1. L21 Ni2MgSb: MACE-MPA-0 (machine-learned potential) (remark: without LO-TO splitting) maximum zone-center phonon frequency (no LO-TO splitting) 257 cm⁻¹
2. TiW2Al2 [P4/mbm, tetragonal]: MACE-MPA-0 (machine-learned potential) (remark: without LO-TO splitting) maximum zone-center phonon frequency (no LO-TO splitting) 497 cm⁻¹
3. RhNi2Zn3 [P4/mmm]: HISS (remark: without LO-TO splitting) maximum zone-center phonon frequency (no LO-TO splitting) 241 cm⁻¹
4. IrIn6 [P4/mmm, tetragonal], +3% biaxial strain parallel to (110), zero out-of-plane strain: r²SCAN (remark: without LO-TO splitting) maximum zone-center phonon frequency (no LO-TO splitting) 145 cm⁻¹
5. BaSiS3 [C2/m, monoclinic]: PBEsol (remark: without LO-TO splitting) maximum zone-center phonon frequency (no LO-TO splitting) 580 cm⁻¹
6. rock-salt ScN, biaxially strained by +3% in the (110) plane: PET-OMat-S (machine-learned potential) (remark: without LO-TO splitting) maximum zone-center phonon frequency (no LO-TO splitting) 255 cm⁻¹; vs lab value: ScN (Fm-3m): highest zone-centre phonon = 340.7 cm⁻¹ (film, spectroscopic ellipsometry)
7. Cd4STe3 [Amm2, orthorhombic]: PET-OMat-S (machine-learned potential) (remark: without LO-TO splitting) maximum zone-center phonon frequency (no LO-TO splitting) 226 cm⁻¹
8. B3 BeTe: MACE-MPA-0+D3(BJ) (machine-learned potential) (remark: without LO-TO splitting) maximum zone-center phonon frequency (no LO-TO splitting) 482 cm⁻¹; vs lab value: BeTe (F-43m): highest zone-centre phonon = 461 cm⁻¹ (film, Raman scattering)
9. Na2MgSiSe4 [I-42m, tetragonal], fixed Na2CdSiSe4 cell: r²SCAN (remark: without LO-TO splitting) maximum zone-center phonon frequency (no LO-TO splitting) 414 cm⁻¹
10. CoCuAl2 [Pmc2_1, orthorhombic]: PET-OMat-S (machine-learned potential) (remark: without LO-TO splitting) maximum zone-center phonon frequency (no LO-TO splitting) 438 cm⁻¹
11. V3Fe [Pm-3n, cubic], biaxially strained by -2.25% in the (001) plane: PBEsol (remark: without LO-TO splitting) maximum zone-center phonon frequency (no LO-TO splitting) 384 cm⁻¹
12. GaAl2As2Sb [I-4m2], at 3 GPa: PBEsol (remark: without LO-TO splitting) maximum zone-center phonon frequency (no LO-TO splitting) 381 cm⁻¹
13. AlVO4 [F-43m]: r²SCAN+D3(BJ)-ATM (remark: without LO-TO splitting) maximum zone-center phonon frequency (no LO-TO splitting) 1059 cm⁻¹
14. MnFeB2 [Amm2, orthorhombic]: SevenNet-l3i5 (machine-learned potential) (remark: without LO-TO splitting) maximum zone-center phonon frequency (no LO-TO splitting) 646 cm⁻¹
15. MgScSe2 [R-3m]: r²SCAN (remark: without LO-TO splitting) maximum zone-center phonon frequency (no LO-TO splitting) 267 cm⁻¹
16. Ba4ZnCd [Cmmm, orthorhombic], biaxially strained by -3% in the (001) plane: HSE06 (remark: without LO-TO splitting) maximum zone-center phonon frequency (no LO-TO splitting) 102 cm⁻¹